First-principles data

indium aluminum phosphide (In2AlP3) in C2/m, (001)-plane biaxial strain: +2.25% / WC / mean atomic volume 20 Å³ per atom
Pb4H8N2S2 in C2/c / r²SCAN+rVV10 / incompressibility 14 GPa
Fe2TeSeS2 in Pm, P = 8 GPa / DFT-PBEsol / density of electronic states g(E) within roughly 0.2 eV on either side of the Fermi level 0.148 states/eV per atom
potassium magnesium arsenide (KMg4As3) in R-3m / DFT-PBEsol / formation energy per atom -0.6 eV/atom
scandium nickel antimonide (ScNi2Sb) in Fm-3m / SevenNet-0 (machine-learned potential) / lowest optical-branch frequency at the BZ center (negative for an imaginary mode) 82.28 cm⁻¹
cesium palladium nickel hydride (Cs2PdNiH6) in P-3m1 / DFT (r2SCAN) / direction-averaged hole mass mh (harmonic mean) 0.404 m₀ / Hill-averaged shear modulus GH 11.66 GPa / Hill-averaged Young's modulus 30.46 GPa / c11 34.46 GPa / c12 15.49 GPa
InSbTe4 in P-1 / BEEF-vdW (remark: doubtful: it includes the strain energy of another functional's geometry) / formation energy per atom 0.0 eV/atom
magnesium lead tin sulfide (MgPb2Sn2S5) in R3m / hybrid DFT (HSE06) / calculated direct gap Eg,dir 0.587 eV
Ag2Ni5 intermetallic in I4/mmm / r²SCAN+rVV10 / total magnetic moment per atom 0.5 Bohr magnetons per atom
C4H10 in P21/c, -1.2% biaxial strain in the (001) plane / HSE06+D3 (remark: doubtful: two programs disagree under rVV10) / CBM effective mass 2.19 m₀
Ga6AsBi5 in C222 / PET-MAD-S 1.6 (machine-learned potential) (remark: without LO-TO splitting) / highest-frequency Γ mode without LO–TO splitting 223 cm⁻¹
hafnium niobium boride (Hf2NbB6) in P6/mmm / DFT-PBEsol / c33 448.9 GPa / c44 261.8 GPa / Poisson's ratio (Voigt–Reuss–Hill average) 0.170 / polycrystalline longitudinal elastic wave velocity vl 7.696 km/s / transverse wave speed cT in a polycrystalline solid 4.855 km/s / Debye temperature (elastic) 750.2 K
mercuric selenide in R3m / Stillinger-Weber (force field) / incompressibility 52 GPa; vs measured: HgSe (F-43m): bulk modulus = 53.8 GPa
Ti4ZrSe10 in P-3m1 / r²SCAN+D3(BJ) / cell length a 3.592 Å / lattice parameter c 30.19 Å / theoretical density 5.277 g/cc / average nearest-neighbour interatomic distance 2.578 Å / distance from titanium to the closest atom in its first coordination shell 2.559 Å / longest Ti bond length in the first coordination shell 2.559 Å
Mg4Rh2PtAu intermetallic in R-3m / PBEsol+SOC / density of electronic states g(E) within roughly 0.2 eV on either side of the Fermi level 0.177 states/eV per atom
SrRuTeO6 in P312, (0001) in-plane biaxial strain of -2.25%, no out-of-plane cell relaxation / HISS / total magnetic moment per atom 0.2 Bohr magnetons per atom
MgHf4N5 in I4/m, +1.5% uniaxial strain along [001] / DFT (r2SCAN) (remark: doubtful) / E_strain 3.958 meV/atom
indium tungsten oxide (In6WO12) in R-3, +3.6% strain along the [0001] axis, no transverse cell relaxation / TPSS / CBM effective mass 0.22 m₀
Mg6SSe4Te in P3m1 / MACE-MPA-0 (machine-learned potential) / formation energy per atom -1.2 eV/atom
Y6PbGe3Si4 in P1, (001) in-plane biaxial strain of -4.5%, no out-of-plane cell relaxation / DFT (r2SCAN) / density of electronic states g(E) within roughly 0.4 eV on either side of the Fermi level 0.377 states/eV per atom / E_strain 69.11 meV/atom / average in-plane stress (tensile positive) -12.29 GPa
FeNO4 in C2 / PBEsol+SOC / maximum spin magnetic moment on a single atom 3.838 μ_B / maximum absolute m_orb over all atomic sites 0.022 μ_B
NbMnAl intermetallic in P6_3/mmc, spins antiparallel between neighbouring (0001) planes / HISS (remark: doubtful) / mean atomic volume 17 Å³ per atom
Y4Si5Ge in C2/m / AM05 / calculated band gap 0.0 eV
2H-TaS2 in P63/mmc / MS-PBEl (remark: doubtful: it includes the strain energy of another functional's geometry) / formation energy per atom -1.0 eV/atom; vs measured: formation enthalpy = -354 kJ/mol (powder, Kubaschewski's thermochemical tables)